{"formula": "orthorhombic MgBaF4", "sg": "No. 36", "xc": "HSE06+D3", "cell parameter a [Å]": 4.091, "b lattice parameter [Å]": 14.433, "length of lattice vector c [Å]": 5.794, "observed": "a = 4.124, b = 14.501, c = 5.817 Å (200 K, diffraction, on the paper's own axes)"}
{"formula": "Nb5Ga3", "sg": "I4/mcm", "xc": "MS2", "cell parameter a [Å]": 10.272, "length of lattice vector c [Å]": 5.033, "observed": "a = 10.306, c = 5.07 Å (W5Si3 type)"}
{"formula": "orthorhombic SnS", "sg": "No. 62", "xc": "HSEsol", "cell parameter a [Å]": 11.064, "b lattice parameter [Å]": 3.941, "length of lattice vector c [Å]": 4.356, "observed": "a = 11.201, b = 3.988, c = 4.332 Å (powder XRD, on the paper's own axes)"}
{"formula": "ErPO4", "sg": "I41/amd", "xc": "HSE06+D3", "cell parameter a [Å]": 6.794, "length of lattice vector c [Å]": 5.943, "observed": "a = 6.863, c = 6.007 Å (zircon)"}
{"formula": "B2 PtSc", "sg": "No. 221", "xc": "GGA-PBE", "cell parameter a [Å]": 3.303, "observed": "a = 3.268 Å (diffraction)"}
{"formula": "B2 TiNi", "sg": "Pm-3m", "xc": "revPBE+D3", "cell parameter a [Å]": 2.950, "observed": "a = 3.015 Å (B2, 298 K)"}
{"formula": "ulexite (NaCaB5O6(OH)6·5H2O)", "xc": "BEEF-vdW", "cell parameter a [Å]": 6.802, "b lattice parameter [Å]": 9.039, "length of lattice vector c [Å]": 13.142, "interaxial angle alpha [deg]": 104.97, "angle β between lattice vectors a and c [deg]": 90.34, "unit cell angle ∠(a, b) [deg]": 109.88}
{"formula": "L12 Pd3Fe", "xc": "OFR2", "cell parameter a [Å]": 3.836, "observed": "a = 3.849 Å"}
{"formula": "hexagonal perovskite Nb4Ba5O15", "xc": "BEEF-vdW", "cell parameter a [Å]": 5.869, "length of lattice vector c [Å]": 11.953, "observed": "a = 5.788, c = 11.778 Å (5H)"}
{"formula": "hexagonal Li3N", "sg": "No. 191", "xc": "HSE06", "cell parameter a [Å]": 3.596, "length of lattice vector c [Å]": 3.844, "observed": "a = 3.648, c = 3.875 Å (293 K, powder X-ray diffraction)"}
{"formula": "tetragonal WOCl4", "sg": "No. 79", "xc": "MS2", "cell parameter a [Å]": 9.023, "length of lattice vector c [Å]": 3.920, "observed": "a = 8.463, c = 3.989 Å (tetragonal, X-ray powder diffraction)"}
{"formula": "tetragonal Nb5Si3", "sg": "No. 140", "xc": "GGA-PBEsol", "cell parameter a [Å]": 6.549, "length of lattice vector c [Å]": 11.811, "observed": "a = 6.57, c = 11.881 Å (tetragonal)"}
{"formula": "beta-GeS2", "xc": "r2SCAN-L", "cell parameter a [Å]": 6.787, "b lattice parameter [Å]": 16.314, "length of lattice vector c [Å]": 12.013, "angle β between lattice vectors a and c [deg]": 91.26, "observed": "a = 6.695, b = 16.037, c = 11.423 Å (monoclinic layered, single crystal, 300 K, single-crystal X-ray diffraction, on the paper's own axes)"}
{"formula": "triclinic CuCsS6", "sg": "No. 2", "xc": "HSE06", "cell parameter a [Å]": 7.538, "b lattice parameter [Å]": 11.224, "length of lattice vector c [Å]": 11.346, "interaxial angle alpha [deg]": 75.32, "angle β between lattice vectors a and c [deg]": 84.04, "unit cell angle ∠(a, b) [deg]": 77.87}
{"formula": "monoclinic AuRbI3", "sg": "No. 12", "xc": "optB88-vdW", "cell parameter a [Å]": 13.279, "b lattice parameter [Å]": 7.936, "length of lattice vector c [Å]": 8.723, "angle β between lattice vectors a and c [deg]": 118.13, "observed": "a = 13.447, b = 7.873, c = 8.767 Å (single crystal, 200 K, single-crystal X-ray diffraction, on the paper's own axes)"}
{"formula": "hexagonal GaTi2", "sg": "No. 194", "xc": "MS2", "cell parameter a [Å]": 4.493, "length of lattice vector c [Å]": 5.438, "observed": "a = 4.514 Å (B8_2 (Ni2In type))"}